Calculated properties

Crystal  Symmetry  Case  Functional  Average volume per atom [Å³/atom]  lab value
trigonal Ba₃CaFeRuO₉  P3m1, no. 156  -  r2SCAN  14  -
2H-tungsten disulphide  -  ε_[112̄0] = +3%, uniaxial  optB88-vdW  19  unstrained WS2 (P63/mmc): volume = 17.68 Å³/atom (diffraction)
hexagonal PtCdAg₂  P6̄m2, no. 187  -  SOGGA  16  -
orthorhombic NbPdGeSi  Pmn2₁, no. 31  -  PET-OMat-S (machine-learned potential)  17  -
tetragonal Y₄RuNi  I422, no. 97  -  r2SCAN  24  -
cubic W (wolfram)  Pm3̄n, no. 223  ε_[110] = -0.5%, uniaxial  PBEsol  16  unstrained W (Pm-3n): volume = 16.42 Å³/atom (diffraction)
monoclinic Cr₂Ta₂C₃  C2/m, no. 12  biaxial ε∥ = +2%, (010) plane  SevenNet-l3i5 (machine-learned potential)  11  -
cubic TiIrHgAl  F4̄3m, no. 216  -  PBEsol  16  -
Mo2Al  I4/mcm  -  HSE06  15  -
MgLuAlO4  Imma  -1% uniaxial strain along [010]  r2SCAN  11  -
dreyerite (bismuth orthovanadate)  -  -  r2SCAN  14  volume = 14.63 Å³/atom (diffraction)
tetragonal TiNbWAl  I4̄m2, no. 119  -  HSEsol+SOC  16  -
hexagonal TiGaAl  P6̄m2, no. 187  -  PBEsol  15  -
orthorhombic La₂Ni₂AsSb  Amm2, no. 38  -  vdW-DF2  24  -
Si  Ia-3  +0.5% biaxial strain in the (111) plane  PET-MAD-S 1.6 (machine-learned potential)  18  unstrained Si (Ia-3): volume = 18.26 Å³/atom (diffraction)
hexagonal SrPdAs  P6₃/mmc, no. 194  -  PET-OMAD-S (machine-learned potential)  23  -